crystal  symmetry  system  theory  remark  atomic volume [Å³ per atom]  experiment
Ir$_2$CdAl  P4/mmm  -  DFT (r2SCAN)  -  15  -
zinc silicon nitride  I$\bar{4}$2d  -1% biaxial strain in the (001) plane  PET-OMAD-S (machine-learned potential)  -  10  -
In$_2$TlAl$_2$Sb$_5$  Imm2  -  DFT (r2SCAN)  -  33  -
Sn$_2$Si$_2$CGe$_3$  Amm2  at 8 GPa  DFT (LDA)  -  19  -
Nb$_5$Mo$_3$  P4/mmm  at 4.5 GPa  mBEEF  -  16  -
SrVF$_6$  R$\bar{3}$m  -1% biaxial strain in the (11-20) plane  hybrid DFT (HSE06)  -  13  -
HgAlSI  P3m1  -  DFT-PBEsol  -  29  -
Y3Si2  P4/mbm  -  BEEF-vdW  -  24  -
Ge$_2$Si$_5$C  Amm2  -  DFT (LDA)  -  17  -
Pd$_2$NiSn  Fm$\bar{3}$m  -  r2SCAN+rVV10  -  15  -
NaBC  P6$_3$/mmc  +1.5% biaxial strain in the (0001) plane  DFT-PBEsol  -  10  -
Ac$_3$O$_4$Br  P4/mmm  -  DFT (r2SCAN)  -  22  -
AgPdAl$_2$  Fm$\bar{3}$m  -  r2SCAN-L  -  15  -
Na3Pd  I4/mmm  -  vdW-DF-C09  -  23  -
ordered Pd$_3$In$_{1.5}$Ga$_{0.5}$Ti  Cmmm  -  r2SCAN+SOC  -  16  -
ordered Mg$_{0.25}$Zn$_{0.75}$Se  R3m  -  DFT-PBEsol  -  23  -
MoTaNb$_2$W$_4$  C2/m  -  DFT (r2SCAN)  -  16  -
Lu$_3$Bi$_2$SbO$_6$  C2/m  -  hybrid DFT (HSE06)  -  17  -
MnFePtAl  F$\bar{4}$3m  -  hybrid DFT (HSE06)  doubtful: the run may have ended in a false, metastable or unconverged electronic or spin state  14  -
TaIrNiAl  R3m  -  DFT (r2SCAN)  -  14  -
Hf3Sb  Pm-3n  -  hybrid DFT (HSE06)  -  22  -
CdCN2  R-3m  -  r2SCAN+D3(BJ)  -  13  volume = 13.10 Å³/atom (diffraction)
Mn$_2$Fe$_2$PdNi  P2/m  -  MACE-MPA-0 (machine-learned potential)  -  12  -
BeInAlSe4  I-4  -  DFT (r2SCAN)  -  24  -
BeCd2Zn2S5  Imm2  -  DFT-PBEsol  -  20  -
BiCuO$_4$  Cmmm  +1% biaxial strain in the (001) plane  DFT (r2SCAN)  -  12  -
PbWF$_6$  Fm$\bar{3}$m  -  PET-MAD-S 1.6 (machine-learned potential)  -  22  -
ZrSnS$_4$  Cm  -  r2SCAN+D3(BJ)  -  23  -
RuPt  P4/mmm  -  LAK  -  15  -
CaHgF4  P4/mmm  -  DFT (r2SCAN)  -  14  -
sulfur  Cmme  at 8 GPa  rVV10  -  19  S (Fddd) at ambient pressure: volume = 26.15 Å³/atom (293 K, diffraction)
NaBaTa$_2$O$_6$  P4/mmm  -  DFT-PBEsol  -  13  -